Simulation summary

Task: estimate the the RPA on formation and cohesion (on r²SCAN's orbitals) result for C40 TaSi₂.
Answer: RPA atomization energy per atom 6.10 eV atom⁻¹ and RPA energy of formation ΔEf -0.436 eV atom⁻¹
Experimentally, TaSi2 (P6422) has a formation enthalpy of -119.2 kJ/mol (298 K).

Task: estimate the r2SCAN result for Nd₆SbO₁₂ [R3̄, No. 148] (remark: 4f moments left out).
Answer: maximum atomic magnetic moment μ_max 0.17 μB, magnetisation μ0M 0.04 T, absolute DOS spin polarization at EF 100 % and energetic preference for ferromagnetism over the lowest-lying alternative ordering 15 meV per magnetic atom

Q: What does r2SCAN give for Ba₂Ru₂O₇ [Fd3̄m, No. 227]?
A: The maximum atomic magnetic moment μ_max is 1.42 μB, the magnetisation μ0M is 0.02 T, the absolute DOS spin polarization at EF is 35 % and the energetic preference for ferromagnetism over the lowest-lying alternative ordering is -56 meV per magnetic atom.

Task: estimate the r2SCAN result for the (121) surface of Zr3Zn11 [Immm].
Answer: work function 4.44 eV

Q: What does r²SCAN+U give for BaAg₂MnV₂O₈ [P3̄, No. 147]?
A: The size of the bipolar splitting is 0.00 eV.

Task: estimate the AFQMC on cohesion (with the RPA's size correction) result for scheelite-type BaWO4 [I41/a].
Answer: AFQMC atomization energy per atom 6.44 eV atom⁻¹ and relative correlation contribution to the cohesive energy 43 %

Task: estimate the HSE06 result for CdSnP₂ chalcopyrite.
Answer: calculated direct band gap 1.14 eV and calculated electronic band gap Eg with SOC included 1.13 eV
Experimentally, it has a band gap of 1.17 eV (chalcopyrite, direct, lowest interband transition A) and a band gap of 1.17 eV.

Q: What does r2SCAN give for ThFeAl [C2/m, No. 12]?
A: The bulk modulus B0 is 86 GPa.